Computed values

LDA run on ordered ZnS0.8Te0.2 in I-4m2, #119 finished: elastic constant C13 = 63.91 GPa, elastic constant C33 = 102.8 GPa, elastic constant C44 = 45.65 GPa
LDA run on As1 Bi1 Ga1 In1 in R3m, #160, neutral Bi vacancy (V_Bi), 28-atom cell finished: calculated gap between filled and empty levels = 0.000 eV
r²SCAN run on Au2 Ir1 Pt1(11-20) slab in P-6m2, #187, 6.9 Å film finished: density of states within about 0.2 eV of the Fermi level = 0.883 states/eV per atom
LDA run on Cl1 I1 Ni1 in R3m, #160 finished: shear modulus (Hill average) = 16.02 GPa, Young's modulus (Hill average) = 40.94 GPa, elastic constant C11 = 87.44 GPa, elastic constant C12 = 25.23 GPa, elastic constant C13 = 12.69 GPa, elastic constant C33 = 33.79 GPa
GGA-PBEsol run on SiO2 in Pna21 finished: energy of formation = -2.88 eV/atom; vs measured: SiO2 (phase not stated): formation enthalpy -910.9 kJ/mol (298.15 K, solid)
GGA-PBEsol run on P1 Ru2(010) slab in Pnma, #62, 7.7 Å film finished: surface energy = 2.44 J/m2
r²SCAN run on ordered Ge1.5Si1.5N4 in Imm2, #44, Ge-site B (B_Ge) (6-fold site), 1 in 6 finished: net spin moment of the cell = 0.999 μB, largest spin moment on one atom = 0.195 μB
GGA-PBEsol run on C1 N3 Nb2 V2 in Imm2, #44, neutral Nb-on-vanadium antisite (Nb_V), 32-atom cell, from the pure elements finished: defect formation energy = 0.09 eV
r²SCAN run on Ta3SbN4O4 in Cm finished: calculated band gap = 2.60 eV
GGA-PBEsol run on WGeSi in P4/nmm finished: energy of formation = -0.23 eV/atom
GGA-PBEsol run on O4 Ru1 W1 in Cmmm, #65 finished: volume = 10.7 Å³/atom
GGA-PBEsol run on anatase HfO2 finished: volume = 13.8 Å³/atom; vs measured: HfO2 (P21/c): volume 11.53 Å³/atom (diffraction)
LDA run on N2 Ta1 Ti1 in P4/mmm, #123 finished: lattice constant a = 3.024 Å, lattice constant c = 4.259 Å, density = 10.95 g/cm³, mean distance to the nearest neighbour = 2.130 Å, mean distance from N to its 6 nearest neighbours = 2.135 Å
SevenNet-0 (machine-learned potential) run on ordered SrZr0.5Ti0.5O3 in I4/m, #87 finished: volume = 13.3 Å³/atom
GGA-PBEsol run on cubic NiP2(001) slab in Pa-3, #205, 13.5 Å film finished: work function = 4.97 eV
MS2 run on GaAl4, (001) film, about 12 Å thick ({311} on the underlying cubic axes), with Tl for the outermost Al finished: density of states within about 0.2 eV of the Fermi level = 0.360 states/eV per atom
LDA run on Ge2 N4 Si1 in P2_1/m, #11 finished: calculated smallest direct gap = 2.834 eV
GGA-PBE run on bcc Fe(110) slab in Im-3m, #229, 12.0 Å film finished: mean distance to the nearest neighbour = 2.441 Å, distance between the film's outermost nuclei = 9.980 Å, shortest distance between two atoms = 2.436 Å
GFN1-xTB (tight binding) run on MoSSe in P3m1, neutral Se vacancy (site 4 of 4), 36-atom cell (remark: doubtful: it relaxed to a cell whose proportions differ from the given one's by over 8%) finished: calculated widest gap near the Fermi level = 0.248 eV, calculated gap between filled and empty levels = 0.248 eV; vs measured: MoSSe (P3m1): optical gap 1.78 eV (film, 1 layer, 0 K, photoluminescence of the neutral exciton)
GGA-PBE run on Al1 Br4 Cs1(001) slab in Pnma, #62, 10.3 Å film finished: electron affinity = 2.67 eV
r2SCAN+rVV10 run on Fe2PCl in P4mm, sheet, 1 layer (remark: doubtful) finished: cleavage energy = 0.46 J/m2
GGA-PBEsol run on ordered Mg0.5Zn0.5O in R-3m, #166 finished: calculated band gap = 2.60 eV; vs measured: Mg0.5Zn0.5O (alloy, P63mc): band gap 4.5 eV (film)
GGA-PBEsol run on Ga2AlPAs2 in Cm, under -1% of biaxial strain in the (001) plane (on the ordered crystal's own axes) finished: lattice constant a = 12.98 Å, lattice constant b = 3.916 Å, lattice constant c = 5.629 Å
LDA run on Ir1 O4 W1 in I4_1md, #109, Ir-site Sb (Sb_Ir), 25% Sb finished: density of states within about 0.4 eV of the Fermi level = 0.452 states/eV per atom
GGA-PBE run on orthorhombic NiGe in Pnma finished: volume = 13.7 Å³/atom; vs measured: volume 13.40 Å³/atom (diffraction)
PET-OMAD-S (machine-learned potential) run on As1 Ga2 In1 P2 in P3m1, #156 finished: shear modulus (Hill average) = 34.75 GPa, Young's modulus (Hill average) = 89.10 GPa, elastic constant C11 = 121.1 GPa, elastic constant C12 = 43.80 GPa, elastic constant C13 = 37.53 GPa, elastic constant C33 = 133.2 GPa
WC run on PtTe2 in P-3m1, (10-10) surface, 3.5 Å film finished: calculated band gap = 0.41 eV; vs measured: PtTe2 (layered 1T, P-3m1): band gap 0.5 eV (monolayer, scanning tunneling spectroscopy)
PBE+D3 run on Cu2 Ge1 O4 in Fddd, #70 finished: calculated gap between filled and empty levels = 1.478 eV
HSE run on 3C-AlN(110) slab, 6.2 Å film finished: ionization energy = 6.55 eV; vs measured: AlN (P63mc): ionisation energy 9.5 eV (air-exposed epitaxial film, unchanged after sputter and anneal, synchrotron ARUPS)
GGA-PBEsol run on MnFe3 in P4/mmm finished: lattice constant a = 3.964 Å, lattice constant c = 2.766 Å, density = 8.500 g/cm³, mean distance to the nearest neighbour = 2.417 Å, mean distance from Fe to its 8 nearest neighbours = 2.417 Å
HSE run on Ge1 Hg1 Se2(100) slab in Pmn2_1, #31, 7.8 Å film finished: ionization energy = 5.79 eV
GGA-PBEsol run on Hg2 Te3 Zn1 in C2, #5, neutral interstitial Li atom (Li_i), 24-atom cell, from the pure elements finished: defect formation energy = -0.60 eV